Crystal	Symmetry	observed	Method	Result
CrBiCaO5	P2_1/c	-	r2SCAN+U	magnetic polarization J 0.092 T
Fe3Ge	Pm-3n	Fe3Ge (P63/mmc): net moment 1.64 μB/atom (give or take 0.09, at 5 K, by vibrating-sample magnetometry, on a polycrystal)	r2SCAN meta-GGA	magnetic polarization J 1.88 T; spin polarisation P(EF) -14 %
NpSr2Cs3O6	C2/m	-	r2SCAN meta-GGA	magnetic polarization J 0.096 T
PtNi	Pmma	Ni0.5Pt0.5 (alloy, Fm-3m): saturation moment per atom 0.22 μB (average moment per atom)	r2SCAN meta-GGA	magnetic polarization J 0.60 T; spin polarisation P(EF) -65 %